Simulation summary

| Formula | Symmetry | Theory | Theoretical bandgap [eV] | expt. |
|---|---|---|---|---|
| ScCsGeSe3 | P21/m | HSE06 | 1.53 | - |
| MnRb2H5 | P4/mmm | HSE06 | 1.67 | - |
| Ca2SrBaSb2O | I4mm | HSE06 | 1.20 | - |
| Sr3MgSi2O8 (tristrontium magnesium disilicate) | P-3m1 | HSE06 | 6.58 | Sr3MgSi2O8 (monoclinic P21/a, P21/c): band gap 5.96 eV (powder, diffuse reflectance spectroscopy) |
| IrCoCa3O6 | C2/c | HSE06 | 1.71 | - |
| Al4BaO7 | Pnma | HSE06 | 5.54 | - |
| Mn2CeLaSb2O2 | P4mm | HSE06 | 1.15 | - |
| CuBa2PoO6 | Fm-3m | HSE06 | 0.00 | - |
| ZnMg5O6 | C2/m | GW (G0W0@r²SCAN) | 6.73 | - |
| HfAuKTe3 | P21/m | r²SCAN+rVV10 | 0.19 | - |
| Mn2FeTi3(PO4)6 | R3 | HSE06 | 1.09 | - |
| MnH2Cl6 | C2/c | HSE06 | 1.70 | - |